First-principles data

* monoclinic sodium antimony disulfide, initially C2/c: SevenNet-0 (machine-learned potential) formation enthalpy -0.7 eV per atom
* Y2GaAl4Si (Amm2), (001) in-plane biaxial strain of -1.5%: PET-OMat-S (machine-learned potential) strain energy per atom 2.844 meV/atom, mean in-plane stress (negative in compression) -1.482 GPa
* ψ-Au3In2: HSE (remark: doubtful: it includes the strain energy of another functional's geometry) formation enthalpy -0.2 eV per atom
* Cs2GaH4F (P4/mmm): r²SCAN me* 0.48 mₑ
* Ta3Nb2Al6 (Cmmm): r²SCAN density of states N(E) averaged over approximately EF ± 0.4 eV 0.495 states/eV per atom
* RhNiPt2Al4 (Imm2), -2.4% uniaxial strain along [010], other dimensions held: MACE-MPA-0 (machine-learned potential) (remark: doubtful: it relaxed to a cell whose proportions differ from the given one's by over 8%) strain energy per atom 6.949 meV/atom, uniaxial normal stress (compression negative) -7.156 GPa
* Fe13Ge3 (Pm-3m), [110] axis strained uniaxially by +0.75%: r²SCAN density of states N(E) averaged over approximately EF ± 0.4 eV 0.634 states/eV per atom, spin polarization near the Fermi level -44.54 %, largest on-site spin moment 2.885 μ_B, strain energy per atom -0.176 meV/atom, uniaxial normal stress (compression negative) -0.048 GPa
* ZrVNi2Si4 (P4mm): GGA-PBEsol density of states N(E) averaged over approximately EF ± 0.2 eV 0.753 states/eV per atom, spin polarization near the Fermi level 0.61 %, largest on-site spin moment 0.093 μ_B
* AlNbF8 (Amm2): DD-RSH-CAM computed energy gap 10.7 eV
* TiHg (P4/nmm): PBEsol+DMFT largest persistent d-electron local moment in the paramagnet 0.408 μ_B, largest equal-time local magnetic moment of any d shell 1.748 μ_B, QP mass enhancement 1.392
* Zr2Ru3CoSi2Ge (Amm2): WC density of states N(E) averaged over approximately EF ± 0.2 eV 0.606 states/eV per atom
* potassium hexaiodotellurate (R-3): HSE12s me* 0.51 mₑ
* ordered MgTe0.2Se0.8 (Immm): vdW-DF-cx (remark: without LO-TO splitting) ω_max(Γ) 293 cm-1
* La2FeScSe6 (Fm-3m), at 1 GPa: MS2 density of states N(E) averaged over approximately EF ± 0.2 eV 0.683 states/eV per atom, spin polarization near the Fermi level -72.06 %, largest on-site spin moment 0.665 μ_B
* Na2PtS2 (Immm), [010] axis strained uniaxially by -0.8%: GGA-PBEsol (remark: doubtful) me* 0.39 mₑ
* Pb4Ga4GeS12 (P-421c), (001) in-plane biaxial strain of +1.2%: HSE softest optical mode frequency at q = 0 (negative if unstable) 26.08 cm-1
* Mg2Y2MnS6 (C2/m), lattice parameters set to Mg2Sc2MnS6 values: TASK net spin moment 0.5 Bohr magnetons per atom
* Gd3SbO3 (C2/m), at 20 GPa: HSE (remark: not the ground state) largest on-site spin moment 6.894 μ_B
* Sc2MnNi2 (Immm): GGA-PBEsol (remark: not the ground state) volume 15 Å3/atom
* 2H-copper aluminum oxide (P63/mmc), (10-10) in-plane biaxial strain of +1.5%: PBEsol+DMFT largest persistent d-electron local moment in the paramagnet 0.008 μ_B, largest equal-time local magnetic moment of any d shell 0.354 μ_B
* FeRh2Al3 (P4/mmm): PET-OMat-S (machine-learned potential) elastic stiffness constant C44 115.5 GPa, Poisson's ratio (Voigt–Reuss–Hill average) 0.248, speed of sound (longitudinal, polycrystalline) 6.703 km/s, transverse elastic wave velocity in the polycrystal 3.881 km/s, Debye temperature ΘD from the average sound velocity 546.7 K
* ordered Mg0.4Cd0.4Zn0.2O (Cm): HSE computed energy gap 2.4 eV
* lithium hexafluorohafnate (P-31m): r2SCAN+D3(BJ) computed energy gap 8.3 eV
* CaS2C2O6F6 (R-3): r2SCAN+D3(BJ) (remark: doubtful: the pseudopotential, basis or grid may have caused an error) unit-cell parameter a 5.241 Å, unit cell dimension c 31.16 Å, crystal density 2.273 g cm⁻³; vs experiment: a = 5.605 Å (synchrotron X-ray powder diffraction)
* TaCo2 (Fd-3m), +1.5% biaxial strain in (001), no Poisson relaxation: GGA-PBEsol average distance from each atom to its closest neighbor 2.498 Å, smallest first-neighbour distance of cobalt 2.366 Å, longest Co bond length in the first coordination shell 2.384 Å
* PbTi2HfO6 (Fm-3m), at 8 GPa: rMS-RPBEl spin polarization near the Fermi level 53.25 %
* BaIr2BAs (I4mm), [110]–[001] shear strain: +3.6%: r²SCAN density of states N(E) averaged over approximately EF ± 0.2 eV 0.274 states/eV per atom, strain energy per atom 3.131 meV/atom, shear stress component 1.429 GPa
* Ca3YPt4 (I4/mmm): HSE volume 21 Å3/atom
* Sr4AuHg3 (Pmm2): SCAN+rVV10 density of states N(E) averaged over approximately EF ± 0.2 eV 0.796 states/eV per atom
* Sb2Se2Te (R-3m), [11-20] axis strained uniaxially by +1%: MACE-MPA-0+D3(BJ) (machine-learned potential) volume 28 Å3/atom; vs experiment: unstrained Sb2Se2Te (R3m): volume 28.79 Å³/atom (diffraction)
* CaPd4O8 (R-3m), (0001) in-plane biaxial strain of -3%: PBEsol+DMFT largest persistent d-electron local moment in the paramagnet 1.576 μ_B, largest equal-time local magnetic moment of any d shell 1.682 μ_B
* Hf2TaSe6 (C2/m): r2SCAN+D3(BJ) (remark: doubtful: it includes the strain energy of another functional's geometry) formation enthalpy -1.3 eV per atom